compound  space group  system  method  remark  result  observed
CdMg6S7  R3m  -  DFT-HSE06  -  V/N 23 A^3/atom  -
Pd2Cu2Sn  I4mm  on the lattice of Au2Cu2Sn  DFT-PBEsol  -  N(E) within ~0.2 eV of E_F 0.410 states/eV per atom  -
K2PtS2  Immm  -  DFT-r2SCAN  -  minimum optical phonon frequency ω_min at the Γ point (imaginary modes negative) 90.22 cm^-1; average high-frequency dielectric constant 4.968; long-wavelength index of refraction (isotropic average) 2.229  -
LuAgOS  #67  at the lattice parameters of LuAuOS  DFT-HSE06  -  computed minimum direct energy gap 2.212 eV  -
InVO2  R-3m  +1.5% shear strain between [0001] and [1-100]  DFT-HSE06  -  computed band gap 0.0 eV  -
ordered CdS0.2Te0.8  #82  +2.25% [001]/[110] shear strain  Stillinger-Weber (force field)  -  strain energy per atom 1.342 meV/atom; τ_shear 0.590 GPa  -
Pb2Ge3  #12  -  DFT-PBEsol  -  compression modulus 45 GPa  -
CaHOF  #160  -  WC  -  computed band gap 5.1 eV  -
ScBi2O4Br  #123  -  DFT-PBEsol  -  ΔE_f -2.0 eV/atom  -
SrRu2SiP  I4mm  -  PET-OMat-S (machine-learned potential)  -  G_VRH 66.02 GPa; E_VRH 155.0 GPa; stiffness matrix element C11 230.2 GPa; stiffness matrix element C12 82.06 GPa; stiffness matrix element C13 32.69 GPa; stiffness matrix element C33 78.14 GPa  -
H  #139  -  MS0  -  computed band gap 9.4 eV  H2 (solid, P63/mmc): optical gap 10.9 eV (electronic excitation threshold at zero pressure)
Cs3TlF4  R3m  -  optB88-vdW  -  m_e* 0.63 m0  -
CsInS2  I4/mcm  -  DFT-r2SCAN  -  m_e* 0.32 m0  -
ordered Mg0.25Cd0.75S  #160  -  DD-RSH-CAM  -  computed band gap 3.1 eV  -
In4AlPAs4  #44  -  DFT-PBEsol  -  compression modulus 61 GPa  -
ScAlIn  #216  -  DFT-r2SCAN  -  electron-phonon coupling parameter 0.378; mean free path of electrons at 300 K 4.918 nm  -
Ca4Mg2SSe5  #12  -  DFT (LDA)  -  V/N 23 A^3/atom  -
FrCs3Br4Cl4  #38  -  DFT-HSE06  doubtful  hole conductivity effective mass (directional harmonic mean) 1.665 m0  -
BAl6Sb3As4  #12  -  DFT-r2SCAN  without LO-TO splitting  highest phonon wavenumber at q = 0 (without LO–TO splitting) 293 cm^-1  -
BaMg2Bi2  #139  -  MS2  -  V/N 32 A^3/atom  BaMg2Bi2 (P-3m1): volume 33.63 Å³/atom (diffraction)
BaYAgS2Se  #63  -  TASK  -  hole conductivity effective mass (directional harmonic mean) 0.679 m0  -
PdAgZn  I4mm  -  PET-OMAD-S (machine-learned potential)  -  compression modulus 135 GPa  -
ordered Sn0.9Si0.1  #160  (0001) plane strained biaxially by +1%  DFT-HSE06  -  N(E) within ~0.2 eV of E_F 0.036 states/eV per atom; strain energy per atom 2.155 meV/atom; average in-plane normal stress (+ tensile, − compressive) 1.012 GPa  -
Al3Te2Se  #12  -  RPA@r²SCAN  doubtful: the cell and its end members may not have kept one structure  E_mix (ref. AlTe and AlSe, both Fm-3m) 19.34 meV/atom  -